First-principles data

crystal  symmetry  case  theory  remark  result  lab value
inverse perovskite InSc3N  -  -  DFT-LDA  -  bulk modulus B 124 GPa  -
Ga2NSb  P-4m2  -  PET-OMAD-S (machine-learned potential)  -  minimum optical phonon frequency ω_min at the Γ point (imaginary modes negative) 93.80 cm^-1  -
alpha-quartz silica  P3_221  under biaxial strain of -2% in the (0001) plane  DFT (PBE)  -  minimum optical phonon frequency ω_min at the Γ point (imaginary modes negative) 125.2 cm^-1  -
Ag6CdCl8  Fm-3m  -  DFT (PBEsol)  -  CBM effective mass 0.27 mₑ  -
ordered HgS0.5Te0.5  P3m1  -  DFT (PBE)  -  average volume per atom 32.2 Å³/atom  -
ordered Ta0.5Nb0.5Al3  P4/mmm  under biaxial strain of -0.5% in the (001) plane  MACE-MPA-0 (machine-learned potential)  -  strain energy 0.949 meV/atom; mean biaxial stress (tension positive) -2.004 GPa  -
Zn2NCl  P3m1  under biaxial strain of +3% in the (0001) plane, other dimensions fixed  HSE06 hybrid DFT  -  computed electronic band gap 1.16 eV  unstrained Zn2NCl (Pna21): band gap 3.21 eV
ZrSi2O6  C2  uniaxially strained by -1% along [100]  RPBE  -  average volume per atom 16.3 Å³/atom  -
ordered Sn1.5Ge1.5P4  R-3m  -  DFT (PBE)  -  elastic stiffness constant C33 87.57 GPa; elastic stiffness constant C44 7.82 GPa; Poisson's ratio (Hill) 0.421; longitudinal wave velocity of the polycrystalline aggregate 4.271 km s⁻¹; polycrystalline transverse sound velocity 1.574 km s⁻¹; elastic-constant Debye temperature T_D 189.3 K  -
B2 nickel beryllide  -  -  DFT (PBEsol)  -  average volume per atom 8.6 Å³/atom  -
Ga2SeTe2  C2/m  -  PBE+D3(BJ)  -  Ga-site bond distance averaged over the first neighbor shell 2.679 Å  -
silver plumbite (Ag2PbO2)  C2/c  uniaxially strained by -1% along [100]  DFT (PBE)  -  length of lattice vector a 8.710 Å; unit-cell parameter b 9.155 Å; length of lattice vector c 6.217 Å; crystallographic density D_x 8.112 g/cm^3; mean nearest-neighbour (NN) spacing 2.138 Å; shortest Pb–neighbor distance in the first coordination shell 2.275 Å  Ag2PbO2 (C2/c): b = 8.704 Å (crystal structure refinement, on the paper's own axes)
Ba4BiSb  Cmmm  -  MACE-MPA-0 (machine-learned potential)  -  enthalpy of formation -0.81 eV per atom  -
ordered W0.5Mo0.5O3  -  two-dimensional structure  HSE06@PBE  -  computed electronic band gap 3.10 eV  -
ordered Ga0.5Al0.5P  R3m  under biaxial strain of +3.6% in the (0001) plane, other dimensions fixed  DFT (PBEsol)  -  strain energy 31.75 meV/atom; mean biaxial stress (tension positive) 6.537 GPa  -
AlSb  F-43m  +2.4% biaxial strain in the (111) plane, other dimensions held  DFT (PBE)  doubtful  CBM effective mass 0.06 mₑ  unstrained AlSb (F-43m): electron mass 0.39 m_e (300 K)